Simulation summary

Within PBEsol+U, anatase titanium dioxide (-1% isotropic strain within the (001) plane) is found to have a volume per atom of 11.5 Å^3/atom. Experiment gives unstrained TiO2 (I41/amd) a volume of 11.36 Å³/atom (diffraction).